Simulation summary

[DFT-LDA] MgZn [No. 187], +1.5% biaxial strain in the (0001) plane (remark: without LO-TO splitting): ω_max(Γ) = 265 1/cm
[GGA-PBEsol] zb-manganese arsenide: calculated density = 5.163 g cm⁻³, avg. NN distance rNN = 2.385 Å, lattice constant a = 5.507 Å, minimum distance from Mn to any other atom = 2.385 Å; vs observed: MnAs (P63/mmc): density = 6.18 g/cm³
[TPSS] WMoS4, nanosheet, +2.25% biaxial strain in its plane: VBM depth below vacuum = 5.8 eV
[GGA-PBEsol] BaSi2 [P6/mmm], at 0.5 GPa (remark: without LO-TO splitting): ω_max(Γ) = 443 1/cm; vs observed: BaSi2 (orthorhombic, Pnma): highest zone-centre phonon = 486 cm⁻¹ (film, Raman microscopy)
[HSE] ZrPbS2Se2, nanosheet: theoretical energy gap = 0.0 eV
[vdW-DF2] wurtzite lithium bromide: theoretical energy gap = 4.8 eV; vs observed: LiBr (rock salt, Fm-3m): band gap = 7.6 eV (mostly low-temperature values)
[GGA-PBEsol] B3NP2 [Imm2], +3% biaxial strain in the (100) plane, other dimensions held (remark: doubtful): static relative permittivity = 10
[MACE-MPA-0 (machine-learned potential)] Sn2P [No. 141]: formation energy per atom = 0.1 eV per atom
[GGA-PBE] Fe2CoMn [No. 160] (remark: doubtful): electronic density of states near the Fermi level (within about 0.2 eV) = 1.407 states/eV per atom, Fermi-surface average of vF = 2.466 10⁵ m/s, spin polarisation in the vicinity of the Fermi level = -6.33 %, largest on-site spin moment = 2.215 μB
[GGA-PBE] cadmium iodide (CdI2), nanosheet: lowest ω_opt(Γ) (< 0 if imaginary) = 44.72 1/cm
[GGA-PBE] tetragonal lead titanate, +2.4% biaxial strain in the (100) plane, other dimensions held: static relative permittivity = 31; vs observed: unstrained PbTiO3 (tetragonal perovskite, P4mm): static permittivity = 200 (298 K)
[GGA-PBE] Hg3S2Se [No. 156], at 2 GPa: lowest ω_opt(Γ) (< 0 if imaginary) = 17.59 1/cm
[SevenNet-0 (machine-learned potential)] Cd3SSeTe [No. 156] (remark: without LO-TO splitting): ω_max(Γ) = 239 1/cm
[GGA-PBEsol] In2Ga8As5Sb5 [No. 8], +2% biaxial strain in the (001) plane, other dimensions held (remark: doubtful): strain energy = 8.286 meV per atom
[r²SCAN] Sr2NbSnO6 [No. 123]: electronic density of states near the Fermi level (within about 0.2 eV) = 0.356 states/eV per atom
[PET-OMat-S (machine-learned potential)] CdHgBe2Se4 [No. 156] (remark: without LO-TO splitting): ω_max(Γ) = 532 1/cm
[MACE-MPA-0 (machine-learned potential)] Pb2ZrSnO6 [No. 25]: volume = 15 Å^3/atom
[DFT-LDA] GeO [Cmc21], at 2 GPa: effective mass of electrons = 0.31 m_e
[GGA-PBEsol] PtNi2Fe3 [P3m1]: volume = 12 Å^3/atom
[r²SCAN] Pb2HfTiO6 [No. 87]: formation energy per atom = -2.7 eV per atom
[GGA-PBE] Sc2RuBiO6 [No. 146], +0.75% biaxial strain in the (0001) plane: electronic density of states near the Fermi level (within about 0.2 eV) = 0.495 states/eV per atom, spin polarisation in the vicinity of the Fermi level = -98.88 %, largest on-site spin moment = 0.602 μB, strain energy = 0.947 meV per atom, direction-averaged in-plane stress σip (positive for tension) = 1.644 GPa
[r²SCAN] IrRh2Sn [No. 139], +1.2% uniaxial strain along [001]: average lateral strain = -0.402 %
[PET-MAD-S 1.6+D3(BJ) (machine-learned potential)] Zr2SiGeO8 [No. 47], -0.5% biaxial strain in the (010) plane: volume = 11 Å^3/atom
[TPSS] SnSiO4 [No. 14], -1% uniaxial strain along [100]: effective mass of electrons = 0.28 m_e